At the DFT-LDA level, orthorhombic TaPd2 (Immm) (biaxially strained by +2.4% in the (001) plane) shows a volume of 15 Å³ per atom. When unstrained TaPd2 (Immm) is measured, the volume is 15.36 Å³/atom (diffraction).
According to MACE-MPA-0 (machine-learned potential), NiW3B4 (Cm) has a volume of 10 Å³ per atom.